DFT results

r2SCAN predicts that magnesium dimolybdate (MgMo₂O₇) (P2₁/c, No. 14) has an average volume per atom of 15.8 Å3/atom. Experimentally, it has a volume of 15.68 Å³/atom (diffraction).
r²SCAN+rVV10 gives Cs₂GeI₄ (Fmm2, No. 42) an average volume per atom of 46.3 Å3/atom.
r2SCAN gives HInTi₃ (Pm3̄m, No. 221) an average volume per atom of 14.4 Å3/atom.
r2SCAN gives CsIn₉Ni₂ (P6/mmm, No. 191) an average volume per atom of 24.6 Å3/atom.
r²SCAN+rVV10 predicts that HgKScSe₃ (Cmcm, No. 63) has an average volume per atom of 26.3 Å3/atom.
r2SCAN predicts that AcBiTe (I4/mmm) has an average volume per atom of 35.7 Å3/atom.
HSE06 predicts that indium monotelluride (InTe) (R3m, No. 160) has an average volume per atom of 39.3 Å3/atom. Experimentally, InTe (Fm-3m) has a volume of 29.22 Å³/atom (diffraction).
r2SCAN gives PdTlYb (P6̄2m, No. 189) an average volume per atom of 22.4 Å3/atom. As measured, it has a volume of 22.35 Å³/atom (diffraction).
r²SCAN+rVV10 gives S₄ScTa (P2/c, No. 13) an average volume per atom of 20.9 Å3/atom.
r²SCAN+rVV10 predicts that AgF₅Sn (I4̄, No. 82) has an average volume per atom of 15.4 Å3/atom.
r²SCAN+rVV10 predicts that Hf₂I₂Te (R3̄m, No. 166) has an average volume per atom of 27.5 Å3/atom.
r²SCAN+rVV10 predicts that CuSb₂Ti₅ (I4/mcm, No. 140) has an average volume per atom of 17.2 Å3/atom.